First-principles data

Fe2MoO6 (P63/m, #176); r2SCAN+U; bulk modulus: 98 GPa
B3FeNi6 (P63mc, #186); PBEsol (remark: the magnetic order is undecided); largest atomic moment: 1.59 μB; magnetisation: 0.27 T; size of the spin polarisation at Fermi level: 18 %; lead of parallel spins over the best other order: 3 meV per magnetic atom
Bi3SbTe6 (P21/m, #11); HSE06; theoretical band gap: 0.9 eV
CuLiMgS4Si (I-4, #82); r²SCAN; formation energy: -1.1 eV per atom
Ca3OZn (Pm-3m, #221); r²SCAN; volume: 22 Å³ per atom
Mn2NiAl3 (P4/mmm); r²SCAN; largest atomic moment: 3.08 μB; magnetisation: 0.00 T; size of the spin polarisation at Fermi level: 0.00 %; lead of parallel spins over the best other order: -21.6 meV per magnetic atom
Bi2S3 (R-3m, #166); r2SCAN+rVV10; volume: 26 Å³ per atom [expt.: Bi2S3 (Pnma): volume 25.36 Å³/atom (diffraction)]
AuGaO5Si (Pnnm, #58); r²SCAN; theoretical least direct gap: 2.02 eV
LiAsN2 (I-42d); HSE06; theoretical least direct gap: 5.06 eV
Ga5Mn2Nb (P4/mmm, #123); r²SCAN; shear modulus: 81 GPa; Young's modulus: 199 GPa
CoSbF6 (P21); r2SCAN+U+rVV10; formation energy: -2.4 eV per atom
Ag2Cs12S5 (I4/mmm, #139); HSE06; theoretical band gap: 1.5 eV
NiAs-type VTe (P63/mmc), (10-10) surface; r²SCAN; surface energy: 0.8 J/m²
P3Sc2Y2Zr (P21/c, #14); r²SCAN; volume: 20 Å³ per atom
As2Bi4S3 (P-3m1, #164); HSE06+D3; formation energy: -0.2 eV per atom
CrO4Ru (C2/m, #12); r2SCAN+U; formation energy: -1.7 eV per atom
La2I3Br2 (P21/m); r2SCAN+D4 (remark: the magnetic order is undecided); net magnetic moment: 0.0 μB per atom
ordered In0.5Ga0.5Se (R3m, #160); r2SCAN+rVV10; bulk modulus: 29 GPa
CoFe2Ga (F-43m, #216); r²SCAN; formation energy: -0.1 eV per atom
CrHf2N2 (I4/mmm, #139); r²SCAN; volume: 12 Å³ per atom
Sr2Y2CP2 (I4/mmm); r2SCAN+rVV10; net magnetic moment: 0.0 μB per atom
(100)-oriented B2MoO6 surface (Pmn21, #31); r²SCAN; ionization potential: 8.8 eV
MnNb15O11 (P4/mmm, #123), double counting: following, bands: pbesol, kelvin: 600; PBEsol+DMFT at 600 K, paramagnetic; paramagnet's gap by DMFT: 0.0 eV; mass enhancement by DMFT: 1.15; electronic heat capacity coefficient γ by DMFT, per formula unit: 33.9 mJ/(mol K²); paramagnet's largest lasting local moment along one axis by DMFT: 0.29 μB; largest instantaneous local moment along one axis by DMFT: 1.92 μB
Al2Mn3Si4 (Cmcm, #63); r²SCAN; bulk modulus: 134 GPa
(211)-oriented CuHf2Ir surface (Fm-3m, #225); r²SCAN; work function: 3.7 eV
GaMg2N4Sb (Pmn21, #31); HSE06; theoretical band gap: 2.6 eV
(100)-oriented MgTe surface (P42/mnm, #136); r2SCAN+rVV10; ionization potential: 6.2 eV
TiWC2 (P63/mmc); r²SCAN; formation energy: -0.6 eV per atom
Cr2NbO6 (P42/mnm, #136); r2SCAN+U; theoretical band gap: 0.0 eV
CrHf7N4 (Pm), double counting: following, bands: pbesol, kelvin: 600; PBEsol+DMFT at 600 K; magnetic ions' share of the states at the poorer edge of the gap by DMFT, taken as 0 if there is no gap or a wide band sets it: 0.00 %
F3GaO4Te2 (Pc, #7); HSE06+D3; theoretical band gap: 5.0 eV
B2O3 (P32, #145); r2SCANh; theoretical band gap: 10.3 eV [expt.: B2O3 (amorphous): optical gap 7.2 eV (UV absorption edge)]